Computed values

## tetragonal Ru2CoCu2Al5 (P4mm, No. 99), neutral antisite Al on the Ru sublattice (next to 8 Al, 1 Co and 5 Ru), 40 atoms/cell
r²SCAN+rVV10 results
electronic density of states near the Fermi level (within about 0.4 eV): 0.235 states/eV per atom
spin polarisation in the vicinity of the Fermi level: 10.31 %
M_tot per cell: 1.97 Bohr magnetons
maximum local spin moment: 0.852 Bohr magnetons

## tetragonal MnAuAg (I4mm, No. 107)
r²SCAN results
electronic density of states near the Fermi level (within about 0.2 eV): 0.295 states/eV per atom
mean Fermi velocity ⟨v_F⟩: 8.620 10⁵ m/s
spin polarisation in the vicinity of the Fermi level: -11.27 %
maximum local spin moment: 4.067 Bohr magnetons

## stannite-type Cu2CdSiTe4, vanadium substituting for Cd, 1 in every 4 substituted
GGA-PBEsol results
ΔE_sub: 1.50 eV

## Ti5Mn4Co (P4/mmm), (110) surface, 6.2 Å film
SevenNet-l3i5 (machine-learned potential) results
E_surf: 1.98 J m⁻²

## tetragonal Ca2Pt4Zn3Sn (P-4m2, No. 115)
r²SCAN results
lattice parameter a: 4.227 angstrom
c lattice constant: 10.80 angstrom

## hexagonal Co4NiPd3 (P-6m2, No. 187)
PET-OMat-S (machine-learned potential) results
ΔH_f: 0.08 eV atom⁻¹

## Li2RuSnO6 (Pnn2), (100) surface, 7.4 Å film
r²SCAN results
magnetic moment: 0.13 μB/atom

## ScBiS3 (P21/m)
HSE results
volume: 26.1 Å^3/atom

## Rh2Pt (I4/mmm), (001) surface, 11.5 Å film
HSE12 results
work function Φ: 5.32 eV

## rhombohedral NiRhF6(10-10) surface (R-3, No. 148), thickness t = 4.3 Å
LDA results
E_surf: 1.08 J m⁻²

## beta-SrCN2(10-10) surface, thickness t = 4.6 Å
r²SCAN results
ionization energy: 4.34 eV

## monoclinic Sr3Pb5O8 (Cm, No. 8)
rev-vdW-DF2 results
volume: 17.9 Å^3/atom

## rhombohedral BaNiF6(11-20) surface (R-3m, No. 166), thickness t = 3.7 Å
HISS+SOC results
electron affinity (EA): 6.09 eV

## NbPdGa (I4mm), (110) surface, 6.1 Å film
PET-MAD-S 1.6 (machine-learned potential) results
E_surf: 1.91 J m⁻²

## CaHf5Al2N2 (P1), close pair
mBEEF results
electronic density of states near the Fermi level (within about 0.4 eV): 0.518 states/eV per atom

## orthorhombic Pd3Pt2Ag3 (Amm2, No. 38)
PET-OMAD-S (machine-learned potential) results
polycrystalline shear modulus in the Voigt-Reuss-Hill approximation: 55.51 GPa
E_Hill: 150.4 GPa
ω_max(Γ) of the simulation cell: 204.3 cm^-1
mixing energy relative to Pt5Ag3 and Pd5Ag3 in the Amm2 structure: -18.83 meV per atom
VRH Poisson's ratio: 0.354
polycrystalline P-wave velocity: 4.195 km s⁻¹

## monoclinic Pd4Ag5 (C2/m, No. 12)
GGA-PBEsol results
electronic density of states near the Fermi level (within about 0.4 eV): 0.506 states/eV per atom

## InGa3P3Sb (Pmm2), neutral In vacancy, 32-atom cell, from the pure elements
r²SCAN results
formation energy E_f: 1.64 eV

## orthorhombic Zr4BN2 (Cmcm, No. 63), C substituting for N, 1 in every 12 substituted
r²SCAN results
lattice parameter a: 3.327 angstrom
unit cell dimension b: 10.76 angstrom
c lattice constant: 11.20 angstrom
average distance from the dopant site to its 6 nearest neighbors: 2.295 angstrom
relative variation of the volume per atom: 0.411 %

## Fe2Co3 (R-3m), (0001) surface, 4.0 Å film
r²SCAN results
E_surf: 2.90 J m⁻²

## orthorhombic ordered Sc0.875Al0.125N (Pmmm, No. 47), C substituting for N (site 1 of 4), 1 in every 16 substituted
HSE results
calculated largest energy gap near the Fermi level: 0.706 eV
calculated electronic gap between occupied and empty levels: 0.000 eV

## monoclinic La4SbP2Se (P2/m, No. 10), As substituting for P (site 1 of 2), 1 in every 8 substituted
LDA results
electronic density of states near the Fermi level (within about 0.4 eV): 0.293 states/eV per atom

## monoclinic Fe5Pt5Pd2(100) surface (C2/m, No. 12), thickness t = 6.0 Å
GGA-PBEsol results
electronic density of states near the Fermi level (within about 0.2 eV): 1.021 states/eV per atom
spin polarisation in the vicinity of the Fermi level: -50.42 %
maximum local spin moment: 3.223 Bohr magnetons

## rhombohedral Ca4S3(10-11) surface (R-3m, No. 166), thickness t = 10.2 Å
HSEsol results
calculated bandgap: 0.00 eV

## orthorhombic Cs2Se(010) surface (Fdd2, No. 43), thickness t = 19.2 Å
LDA results
remark: doubtful: it includes the strain energy of another functional's geometry
E_surf: 0.13 J m⁻²

## orthorhombic Ca2SnS3O (Pmc2_1, No. 26)
HSE results
remark: doubtful: the cell and its end members may not have kept one structure
mixing energy relative to Ca2SnO4 and Ca2SnS4 in the Pbam structure: 185.4 meV per atom

## triclinic Nb2MoO8 (P1, No. 1), Sn substituting for Nb (site 2 of 2), 1 in every 6 substituted
RS-DDH results
remark: doubtful
M_tot per cell: 0.500 Bohr magnetons
maximum local spin moment: 0.272 Bohr magnetons

## wurtzite GaP, Fe substituting for Ga, 1 in every 18 substituted
HSE results
remark: doubtful
calculated largest energy gap near the Fermi level: 1.041 eV
experimental value: GaP (P63mc): band gap 2.19 eV (nanostructure, film, 10 K, photoluminescence excitation)

## tetragonal SrNi2Ge2(101) surface (I4/mmm, No. 139), thickness t = 7.6 Å
PET-OMat-S (machine-learned potential) results
E_surf: 0.90 J m⁻²

## monoclinic TiNbCN(001) surface (C2/m, No. 12), thickness t = 15.5 Å
vdW-DF3-opt1 results
remark: doubtful: it includes the strain energy of another functional's geometry
E_surf: 2.07 J m⁻²

## trigonal KLi2AcBi2 (P-3m1, No. 164), Pd substituting for Li, 1 in every 8 substituted
GGA-PBEsol results
remark: doubtful
ΔE_sub: 0.58 eV

## monoclinic InAl2P2As (Cm, No. 8)
PET-OMat-S (machine-learned potential) results
volume: 23.4 Å^3/atom